Simulation summary

DFT-r2SCAN gives Pb2MgO3 [Pnma] a volume of 17.1 Å^3/atom. DFT-r2SCAN gives PtAg8 [I4/mmm] a volume of 17.0 Å^3/atom. DFT-r2SCAN gives Ca16OsSi7O32 [Cm] a volume of 13.9 Å^3/atom. HSE06+D3 predicts that MgAl2Te2S2 [R-3m] has a volume of 24.7 Å^3/atom. DFT-HSE06 gives orthorhombic Al2Mo3O12 a volume of 15.4 Å^3/atom. DFT-r2SCAN gives GaIrO4 [I4_1md] a volume of 10.3 Å^3/atom. DFT-r2SCAN predicts that SrO3 [Aea2] has a volume of 14.2 Å^3/atom. r2SCAN+rVV10 gives Sr3Cu4Zn4 [Immm] a volume of 20.0 Å^3/atom. r2SCANh predicts that Mg16Sn15SiO48 [R3] has a volume of 11.0 Å^3/atom. DFT-HSE06 gives AgMgGaTe3 [Cm] a volume of 31.9 Å^3/atom. DFT-r2SCAN gives Tl2PbZrS4 [C2/c] a volume of 26.0 Å^3/atom. In the lab, Tl2PbZrS4 (C2/c) shows a volume of 25.31 Å³/atom (296 K, diffraction). r2SCANh predicts that YScSe3 [Cmcm] has a volume of 23.6 Å^3/atom. DFT-r2SCAN gives MoAlGe [Fdd2] a volume of 14.9 Å^3/atom. r2SCAN+U gives Na12Co4(CO3)4(PO4)3(SO4) [Cm] a volume of 11.7 Å^3/atom. DFT-r2SCAN gives Sc4ZrO [C2/c] a volume of 19.9 Å^3/atom. DFT-PBEsol predicts that Sc3As2S [Immm] has a volume of 18.9 Å^3/atom. DFT-r2SCAN predicts that Pb2Pa2O7 [Fd-3m] has a volume of 17.0 Å^3/atom. r2SCAN+rVV10 predicts that Sr5Cr5O14 [R-3m] has a volume of 12.4 Å^3/atom. HSEsol gives TiSn24Ge7O40 [P1] a volume of 16.0 Å^3/atom. DFT-r2SCAN predicts that TaNbO4 [I41] has a volume of 11.7 Å^3/atom. DFT-r2SCAN gives Ni3Ge4 [C2/m] a volume of 14.0 Å^3/atom. DFT-r2SCAN predicts that YMn2C2 [Fddd] has a volume of 11.9 Å^3/atom. DFT-r2SCAN predicts that Heusler Ni2CuSb has a volume of 13.0 Å^3/atom. HSEsol predicts that Mg4Cd11ZnTe16 [I-42m] has a volume of 33.5 Å^3/atom. r2SCAN+rVV10 predicts that scheelite-type NaTcO4 has a volume of 13.2 Å^3/atom. DFT-r2SCAN predicts that HfPdAu2 [Pmmn] has a volume of 17.2 Å^3/atom. DFT-r2SCAN gives Ba2Rh12Sb7 [P-6] a volume of 19.0 Å^3/atom. DFT-r2SCAN gives La2MgCo2 [Cmmm] a volume of 24.7 Å^3/atom. r2SCANh gives Ag8CdZn15Ga8S32 [I-4] a volume of 20.7 Å^3/atom. DFT-r2SCAN predicts that V40Si10C21 [Amm2] (NM calculation) has a volume of 10.8 Å^3/atom. DFT-r2SCAN predicts that Cu2MnTe3 [Pmmn] has a volume of 25.6 Å^3/atom. r2SCAN+rVV10 gives OsMo7Se16 [P1] (NM calculation) a volume of 20.7 Å^3/atom.